Simulation summary

At the LAK level, CaMgHf₂P₄ (P4/mmm, No. 123) ([110], [001] shear strain component = +6.75%) shows a DOS near E_F (about ±0.2 eV) of 0.177 states/eV per atom, a strain-induced change in total energy of 15.75 meV per atom and a τ_shear of 3.781 GPa.
At the PET-MAD-S 1.6 (machine-learned potential) level, Ga4NP3 (R3m) shows a formation energy of -0.37 eV per atom.
According to GW (G0W0@PBEsol), SnGeSe2 (Pmc21) (+1.5% biaxial strain in the (001) plane) has a calculated minimum vertical band gap of 1.182 eV.
According to GGA-PBE, Pb₄Sn₂Bi₂O₁₃ (Imm2, No. 44) has a harmonic mean of the directional hole effective masses of 1.783 m_0.
At the r²SCAN level, sodium iron trifluoride (NaFeF₃) (Cmcm, No. 63) (spin-restricted) (remark: doubtful: it includes the strain energy of another functional's geometry) shows an energy difference E − E(FM start) of 1517 meV per Fe atom.
At the PBE+D3(BJ) level, Cd3ZnS4 (Cm) (+1.2% uniaxial strain along [100]) shows a calculated band gap of 1.23 eV.
According to GGA-PBEsol, cotunnite (lead chloride) (Pnma, No. 62) ((010)-plane biaxial strain: +1.5%) (remark: doubtful) has an effective mass of electrons of 0.59 m_0.
According to WC, Sb (Pm-3m) (at 4.5 GPa) has a DOS near E_F (about ±0.2 eV) of 0.467 states/eV per atom and a Fermi velocity averaged over the Fermi surface of 16.16 10⁵ m/s.
At the GGA-PBEsol level, CoNiSi₄ (R3̄m, No. 166) shows a DOS near E_F (about ±0.4 eV) of 0.202 states/eV per atom.
According to GGA-PBEsol, NaSb₂ (Fd3̄m, No. 227) (lattice fixed to that of NaBi₂) (remark: doubtful) has a DOS near E_F (about ±0.2 eV) of 0.379 states/eV per atom.
At the r²SCAN level, YHg (Pm3̄m, No. 221) shows a lattice parameter a of 3.706 angstrom, a mass per unit volume of 9.442 g/cm3, an average nearest-neighbour interatomic distance of 3.210 angstrom, a minimum distance from Y to its nearest neighbors of 3.210 angstrom and a maximum first-shell bond length around yttrium of 3.210 angstrom. Experiment gives it a = 3.68 Å (diffraction).
According to GGA-PBE, TaNbO₅ (Pmc2₁, No. 26) ((010)-plane biaxial strain: -1.5%) has a harmonic mean of the directional hole effective masses of 4.566 m_0, a strain-induced change in total energy of 2.033 meV per atom and an average in-plane normal stress (+ tensile, − compressive) of -0.971 GPa.
According to r2SCAN+D3(BJ), ordered In₂S₁.₅Se₁.₅ (P2/m, No. 10) has a formation energy of -0.73 eV per atom.
At the GGA-PBEsol level, MnFe₂Ni₉ (P3̄m1, No. 164) ((0001)-plane biaxial strain: -3%) shows a volume of 10.2 Å³/atom.
At the PET-MAD-S 1.6 (machine-learned potential) level, HfZr3O8 (Amm2) (-4.5% uniaxial strain along [001]) shows a strain-induced change in total energy of 23.31 meV per atom and a uniaxial normal stress (compression negative) of -15.72 GPa.
According to HSE, Sc₂InGaS₆ (P6̄m2, No. 187) has a calculated minimum vertical band gap of 1.121 eV.